HSE06@PBE gives Lu2Sn2O7 (C2/m) a calculated electronic band gap of 4.40 eV.

r2SCAN meta-GGA predicts that TlInP2 (R3m, no. 160) (biaxially strained by +2% in the (11-20) plane) has a calculated electronic band gap of 0.00 eV.

vdW-DF-C09 predicts that Mg7Li (P-6m2) (-1% biaxial strain in the (0001) plane) has a calculated electronic band gap of 0.00 eV.

GW (G₀W₀@PBE) predicts that WS2 (P63/mmc) (+4.5% uniaxial strain along [1-100]) has a calculated electronic band gap of 1.23 eV. Measurements on unstrained WS2 (2H, P63/mmc) find a band gap of 1.35 eV (bulk).

rSCAN predicts that a sheet of GeSc2SeTe3 (remark: doubtful: the gap is so narrow that the bands may be crossed or inverted) has a calculated electronic band gap of 0.10 eV.

DFT (PBEsol) gives Ba2La2MnO6 (I4/mmm) (-1.5% uniaxial strain along [110], other dimensions held) a calculated electronic band gap of 0.00 eV.

r2SCAN meta-GGA predicts that FeNi5 (P-3m1, no. 164) has a calculated electronic band gap of 0.00 eV.

DFT (PBEsol) gives Pt3NiAl4 (R3, no. 146) (+2% strain applied along the [1-100] axis) a calculated electronic band gap of 0.00 eV.

GFN1-xTB (tight binding) gives ordered W0.5Mo0.5SSe (P3m1, no. 156) (uniaxially strained by +2% along [11-20], zero transverse strain) a calculated electronic band gap of 0.00 eV. In the lab, W0.5Mo0.5SSe (alloy, P63/mmc) shows an optical gap of 1.74 eV (nanostructure, UV-Vis absorbance).

r²SCAN0 predicts that gallium(III) arsenide (biaxially strained by +1% in the (001) plane) has a calculated electronic band gap of 1.64 eV. Measurements on unstrained GaAs (F-43m) find a band gap of 1.4 eV (300 K).

HSE06@PBE predicts that ordered Ge0.75Si0.25O2 (C2/m, no. 12) (-0.8% strain applied along the [001] axis) has a calculated electronic band gap of 4.32 eV.

DFT (PBE) predicts that W2TeO9 (Cmmm, no. 65) has a calculated electronic band gap of 0.61 eV.

HSE06@PBE gives ordered Sr0.5Ca0.5O (R-3m, no. 166) (external pressure of 4 GPa) a calculated electronic band gap of 5.20 eV.

PBE+D3(BJ) gives CdGa2As2 (Cmmm) (at 6 GPa) a calculated electronic band gap of 0.00 eV.

r²SCAN+rVV10 gives ordered InSe0.125S0.125Te0.75 (Cmm2, no. 35) a calculated electronic band gap of 0.00 eV.

HSEsol predicts that lead zirconium oxide (Amm2, no. 38) has a calculated electronic band gap of 3.58 eV.